Computed values

compound & symmetry & case & theory & result & measured \\
\hline
half-Heusler ZrRuTe & - & - & HSE06 hybrid DFT & calculated E$_g$^dir 1.75 eV & - \\
Ge$_2$TaNb$_3$Te$_8$ & P1 & - & HSE06 hybrid DFT & calculated E$_g$^dir 0.49 eV; calculated band gap with SOC 0.19 eV & - \\
alpha-PbO2-type germanium(IV) oxide & - & - & HSE06 hybrid DFT & calculated E$_g$^dir 3.98 eV & GeO2 (rutile, P42/mnm): band gap 4.68 eV (10 K, optical absorption) \\
half-Heusler ZrNiSn & F-43m & - & HSE06 hybrid DFT & calculated E$_g$^dir 1.23 eV; calculated band gap with SOC 0.58 eV & smallest direct gap 1.0 eV (half-Heusler, single crystal, optical reflectivity with Kramers-Kronig analysis), band gap 0.45 eV (half-Heusler, single crystal, optical reflectivity with Kramers-Kronig analysis) \\
NaSnP & P3m1 & - & HSE06 hybrid DFT & calculated E$_g$^dir 1.93 eV & - \\
BaLaAgTe3 & Cmcm & - & HSE06 hybrid DFT & calculated E$_g$^dir 1.84 eV; calculated band gap with SOC 1.30 eV & - \\
CsRbGa$_2$O(BO$_3$)$_2$ & C222$_1$ & - & HSE06 hybrid DFT & calculated E$_g$^dir 5.36 eV & - \\
KAg2VS4 & I-42m & - & HSE06 hybrid DFT & calculated E$_g$^dir 0.63 eV & - \\
Sc$_4$Hf$_3$O$_{12}$ & P1 & - & HSE06 hybrid DFT & calculated E$_g$^dir 6.06 eV; calculated band gap with SOC 6.00 eV & - \\
GeRuO3 & R-3 & no spin & r2SCAN+U+rVV10 & calculated E$_g$^dir 0.56 eV & - \\
KPbBiTeO6 & P2 & - & HSE06 hybrid DFT & calculated E$_g$^dir 3.18 eV; calculated band gap with SOC 2.31 eV & - \\
ScInO3 & R-3 & - & HSE06 hybrid DFT & calculated E$_g$^dir 5.13 eV; crystallographic density D$_x$ 5.68 g/cc; energy above the convex hull of competing phases 39 meV/atom & - \\